Computed values

* Pb$_2$SO$_5$ (#12), uniaxial strain ε = -1% along [010]: DFT-PBE unit-cell parameter a 14.05 angstrom, b 5.749 angstrom, c-axis lattice parameter 7.213 angstrom, ρ 6.604 g/cc, nearest-neighbor distance averaged over all atoms 1.810 angstrom, distance from lead to the closest atom in its first coordination shell 2.310 angstrom [expt.: Pb2SO5 (C2/m): a = 13.769, b = 5.698, c = 7.079 Å (X-ray diffraction, on the paper's own axes); unstrained Pb2SO5 (C2/m): density 6.92 g/cm³ (298 K)]
* LiAgF$_2$ (#8): DFT-PBEsol unit-cell parameter a 10.57 angstrom, b 2.856 angstrom, c-axis lattice parameter 10.03 angstrom, ρ 5.526 g/cc, nearest-neighbor distance averaged over all atoms 2.048 angstrom, conventional unit cell angle β 114.5 °
* Ca$_2$PtZn (#38), uniaxial strain ε = -0.8% along [010]: DFT-PBE unit-cell parameter a 4.359 angstrom, b 4.194 angstrom, c-axis lattice parameter 10.84 angstrom, ρ 5.707 g/cc, nearest-neighbor distance averaged over all atoms 2.823 angstrom, distance from zinc to the closest atom in its first coordination shell 2.581 angstrom
* Ba$_2$TiVS$_6$ (#164), (0001) biaxial strain, ε = -1%: DFT-PBE unit-cell parameter a 6.719 angstrom, c-axis lattice parameter 5.681 angstrom, ρ 4.230 g/cc, nearest-neighbor distance averaged over all atoms 2.581 angstrom, distance from barium to the closest atom in its first coordination shell 3.360 angstrom, longest Ba–X distance (X = first-shell neighbor) 3.497 angstrom
* La$_2$Ni$_5$Cu$_5$ (#47): DFT-PBE unit-cell parameter a 3.970 angstrom, b 5.129 angstrom, c-axis lattice parameter 8.851 angstrom
* Ge2SbGaTe5 (P3m1): rev-vdW-DF2 unit-cell parameter a 4.195 angstrom, c-axis lattice parameter 16.77 angstrom, ρ 6.334 g/cc, nearest-neighbor distance averaged over all atoms 2.928 angstrom, distance from gallium to the closest atom in its first coordination shell 2.783 angstrom, longest Ga–X distance (X = first-shell neighbor) 3.093 angstrom
* MoReS2Se2 (Cm): PBE+D3(BJ) unit-cell parameter a 12.45 angstrom, b 3.164 angstrom, c-axis lattice parameter 5.633 angstrom, ρ 7.639 g/cc, nearest-neighbor distance averaged over all atoms 2.423 angstrom, conventional unit cell angle β 99.05 °
* RbMg$_2$AsSe (#119), (001) biaxial strain, ε = -1.5%: DFT-PBEsol unit-cell parameter a 4.597 angstrom, c-axis lattice parameter 14.70 angstrom, ρ 3.078 g/cc, nearest-neighbor distance averaged over all atoms 2.658 angstrom, distance from rubidium to the closest atom in its first coordination shell 3.251 angstrom, longest Rb–X distance (X = first-shell neighbor) 3.251 angstrom
* 1T-TiS$_2$, (0001) biaxial strain, ε = -1%: r²SCAN+rVV10 unit-cell parameter a 3.378 angstrom, c-axis lattice parameter 5.753 angstrom, ρ 3.271 g/cc, nearest-neighbor distance averaged over all atoms 2.412 angstrom, distance from sulfur to the closest atom in its first coordination shell 2.412 angstrom, longest S–X distance (X = first-shell neighbor) 2.412 angstrom [expt.: unstrained TiS2 (CdI2 type, P-3m1): a = 3.405, c = 5.687 Å; unstrained TiS2 (P-3m1): density 3.22 g/cm³ (293 K)]
* WMoSTe$_3$ (#44): rev-vdW-DF2 unit-cell parameter a 3.452 angstrom, b 27.70 angstrom, c-axis lattice parameter 5.975 angstrom, ρ 8.076 g/cc, nearest-neighbor distance averaged over all atoms 2.630 angstrom, distance from tungsten to the closest atom in its first coordination shell 2.726 angstrom
* hexagonal graphite (C), (0001) biaxial strain, ε = +1%: rev-vdW-DF2 unit-cell parameter a 2.493 angstrom, c-axis lattice parameter 6.637 angstrom, ρ 2.233 g/cc, nearest-neighbor distance averaged over all atoms 1.439 angstrom, distance from carbon to the closest atom in its first coordination shell 1.439 angstrom, longest C–X distance (X = first-shell neighbor) 1.439 angstrom [expt.: unstrained C (graphite, P63/mmc): a = 2.46, c = 6.74 Å; unstrained C (hexagonal, P63/mmc): density 2.25 g/cm³ (293 K)]
* PbZrO$_3$ (#38), (010) biaxial strain, ε = -1%: DFT-PBEsol unit-cell parameter a 4.077 angstrom, b 5.911 angstrom, c-axis lattice parameter 5.935 angstrom, ρ 8.044 g/cc, nearest-neighbor distance averaged over all atoms 2.092 angstrom, distance from oxygen to the closest atom in its first coordination shell 2.016 angstrom [expt.: PbZrO3 (Amm2): a = 4.134, b = 5.89, c = 5.897 Å (diffraction, on the paper's own axes); unstrained PbZrO3 (Pbam): density 8.3 g/cm³]
* litharge-type SnO: rVV10 unit-cell parameter a 3.890 angstrom, c-axis lattice parameter 4.947 angstrom, ρ 5.975 g/cc, nearest-neighbor distance averaged over all atoms 2.267 angstrom, shortest interatomic distance involving Sn 2.267 angstrom [expt.: a = 3.81 Å (tP4), density 6.45 g/cm³ (tetragonal, 298 K)]
* MnVP$_2$ (#31), uniaxial strain ε = -1% along [100]: DFT-PBEsol unit-cell parameter a 3.042 angstrom, b 5.291 angstrom, c-axis lattice parameter 5.944 angstrom, ρ 5.827 g/cc, nearest-neighbor distance averaged over all atoms 2.301 angstrom, distance from vanadium to the closest atom in its first coordination shell 2.294 angstrom
* CaIn$_2$ (#194): DFT-PBEsol unit-cell parameter a 4.872 angstrom, c-axis lattice parameter 7.632 angstrom, ρ 5.710 g/cc, nearest-neighbor distance averaged over all atoms 3.006 angstrom [expt.: a = 4.9, c = 7.75 Å (CaIn2 type)]
* Cu$_2$InGaSe$_4$ (#121), uniaxial strain ε = +2.25% along [001]: DFT-PBE unit-cell parameter a 5.739 angstrom, c-axis lattice parameter 11.76 angstrom, ρ 5.381 g/cc, nearest-neighbor distance averaged over all atoms 2.477 angstrom, distance from indium to the closest atom in its first coordination shell 2.653 angstrom, longest In–X distance (X = first-shell neighbor) 2.653 angstrom
* BaSrIrO$_4$ (#107): DFT-PBE unit-cell parameter a 4.003 angstrom, c-axis lattice parameter 13.16 angstrom, ρ 7.577 g/cc, nearest-neighbor distance averaged over all atoms 2.193 angstrom
* Fe$_3$Ta$_4$O$_{13}$ (#8): PBE+U unit-cell parameter a 12.96 angstrom, b 7.431 angstrom, c-axis lattice parameter 7.508 angstrom, conventional unit cell angle β 124.3 °
* α-quartz-type AlPO$_4$, at a pressure of 10 GPa: DFT-PBEsol unit-cell parameter a 4.572 angstrom, c-axis lattice parameter 10.62 angstrom, ρ 3.162 g/cc, nearest-neighbor distance averaged over all atoms 1.573 angstrom, distance from aluminum to the closest atom in its first coordination shell 1.737 angstrom, longest Al–X distance (X = first-shell neighbor) 1.758 angstrom [expt.: AlPO4 (berlinite (α-quartz type), P3121) at ambient pressure: density 2.618 g/cm³ (298 K, X-ray diffraction); AlPO4 (berlinite, P3121) at ambient pressure: a = 4.943, c = 10.948 Å (293 K)]
* PrMnSn$_4$ (#10): DFT-PBE unit-cell parameter a 4.501 angstrom, b 4.554 angstrom, c-axis lattice parameter 15.27 angstrom, conventional unit cell angle β 98.40 °
* In6Se7 (P21/m), +1.6% uniaxial strain along [010]: DFT-r2SCAN unit-cell parameter a 9.495 angstrom, b 4.161 angstrom, c-axis lattice parameter 17.80 angstrom, ρ 5.971 g/cc, nearest-neighbor distance averaged over all atoms 2.725 angstrom, distance from selenium to the closest atom in its first coordination shell 2.645 angstrom [expt.: In6Se7 (P21/m): a = 9.433 Å (on the paper's own axes)]
* BiSbSTe$_2$ (#8), (100) biaxial strain, ε = +1.6%: PBE+D3(BJ) unit-cell parameter a 19.25 angstrom, b 4.260 angstrom, c-axis lattice parameter 7.391 angstrom, ρ 6.830 g/cc, nearest-neighbor distance averaged over all atoms 2.926 angstrom, distance from sulfur to the closest atom in its first coordination shell 2.717 angstrom
* Co4HfZrSi4 (P4/mmm), +2.4% uniaxial strain along [110]: DFT-r2SCAN unit-cell parameter a 3.748 angstrom, c-axis lattice parameter 9.493 angstrom, ρ 7.697 g/cc, nearest-neighbor distance averaged over all atoms 2.353 angstrom, distance from hafnium to the closest atom in its first coordination shell 2.860 angstrom, longest Hf–X distance (X = first-shell neighbor) 3.008 angstrom
* NbW3Se8 (Imm2), -4.5% uniaxial strain along [001]: PBE+D3(BJ) unit-cell parameter a 3.355 angstrom, b 25.46 angstrom, c-axis lattice parameter 5.487 angstrom, ρ 9.040 g/cc, nearest-neighbor distance averaged over all atoms 2.518 angstrom, distance from tungsten to the closest atom in its first coordination shell 2.507 angstrom